Calculated properties

BaSrCu4 in P6/mmm, no. 191; SCAN; calculated energy gap: 0.0 eV
Sc3GaO in Pm-3m, no. 221; rMS-RPBEl; average DOS within approximately ±0.4 eV of the Fermi level: 0.684 states/eV per atom
Pb5Se4Te in R3m, no. 160; DFT-r2SCAN; volume: 40 A^3/atom
Ba3PtO4 in I4/mmm; DFT-PBEsol; bulk modulus B_0: 93 GPa
ScGaN2 in P4/nmm, no. 129; DFT-r2SCAN; volume: 10 A^3/atom
Y4C3 in I-43d, no. 220; HISS; calculated direct gap E_g,dir: 1.463 eV; m_h* (harmonic average over directions): 0.250 m_e
In3Au4Sn in Im-3m, no. 229; DFT-PBEsol (remark: without LO-TO splitting); highest phonon wavenumber at q = 0 (without LO–TO splitting): 123 1/cm
SnTaNbO6 in Cm; DFT-r2SCAN; calculated energy gap: 2.4 eV
hafnium zirconate in P2/c, no. 13; DFT-r2SCAN; bulk modulus B_0: 194 GPa
wurtzite zinc telluride in P6_3mc, no. 186; PBEsol+D3(BJ); volume: 28 A^3/atom; vs observed: volume 27.59 Å³/atom (diffraction)
HfTiInAl in P4mm, no. 99; DFT-r2SCAN; ρ(300 K): 21 uOhm cm
B3 zinc monoxide, [001] axis strained uniaxially by +1.2%; DFT (LDA); lowest zone-center optical phonon frequency (negative if imaginary): 403.3 1/cm
WPt5 in P-62m, +1% uniaxial strain along [1-100]; DFT-r2SCAN; lowest zone-center optical phonon frequency (negative if imaginary): 71.61 1/cm
γ-caesium lead triiodide; DFT-HSE06; volume: 47 A^3/atom; vs observed: volume 44.51 Å³/atom (295 K, diffraction)
HfZr2NiRu2 in I4mm; SevenNet-l3i5 (machine-learned potential); volume: 17 A^3/atom
HgZn2S2Te in P3m1, no. 156; HISS; calculated energy gap: 0.4 eV
Ti4AuAsO2 in P-6m2, no. 187; r2SCAN+rVV10 (remark: doubtful: it includes the strain energy of another functional's geometry); enthalpy of formation: -1.6 eV per atom
CsAuS in Cmcm, no. 63; BEEF-vdW; volume: 37 A^3/atom
CuAgGa2Br8 in C2, no. 5; r2SCANh; calculated energy gap: 3.1 eV
CaCrMnP2 in I-4m2, no. 119, (100) in-plane biaxial strain of +1.5%; DFT-HSE06; calculated energy gap: 0.0 eV
WRu3AlGa in I4/mmm, no. 139; PET-MAD-S 1.6 (machine-learned potential); bulk modulus B_0: 217 GPa
LiBaAs in P6_3/mmc, no. 194; PET-MAD-S 1.6 (machine-learned potential); bulk modulus B_0: 38 GPa
CdV2Te4 in C2/m, no. 12; HSE12; volume: 26 A^3/atom
LaPtP in P-6m2, no. 187; HSE03+SOC; calculated energy gap: 0.0 eV